| formula | symmetry | system | functional | theoretical energy gap [eV] | experiment |
|---|---|---|---|---|---|
| cesium sodium cadmium sulfide CsNaCdS<sub>2</sub> | I-4m2, #119 | - | HSE06 | 2.75 | - |
| indium gallium nitride InGa<sub>2</sub>N<sub>3</sub> | I-4m2, #119 | +1.5% uniaxial strain along [001] | r2SCAN | 0.97 | - |
| MgGeN<sub>2</sub> | R-3m, #166 | - | HSE06 | 3.76 | MgGeN2 (Pna21): band gap 4.28 eV (film, optical transmittance) |
| SrIBr | Pnma, #62 | - | r2SCANh | 4.73 | optical gap 5.7 eV (78 K) |
| barium radium selenide BaRaSe<sub>2</sub> | P4/mmm, #123 | 1 + 1 superlattice | DD-r2SCANH | 3.65 | - |
| B3 BeTe | - | - | HSE06 | 2.67 | band gap 2.8 eV (indirect) |
| Pb4CGe3 | P3m1 | - | HISS | 0.00 | - |
| Pd<sub>2</sub>In<sub>3</sub> intermetallic | P-3m1, #164 | -2.4% biaxial strain in the (0001) plane | PBEsol | 0.00 | - |